Calculated properties

Compound & Space group & Case & Theory & Volume [Å³ per atom] & experiment \\
\hline
CuSn4P3 & No. 187 & at a pressure of 1 GPa & r2SCAN & 21.4 & - \\
Li2NbAsO6 & No. 146 & - & PBEsol & 10.3 & - \\
CaZn4Cu & Cmmm & - & PET-MAD-S 1.6 (machine-learned potential) & 16.5 & - \\
wurtzite indium(III) phosphide & No. 186 & - & PET-MAD-S 1.6+D3(BJ) (machine-learned potential) & 25.4 & InP (F-43m): volume = 25.03 Å³/atom (diffraction) \\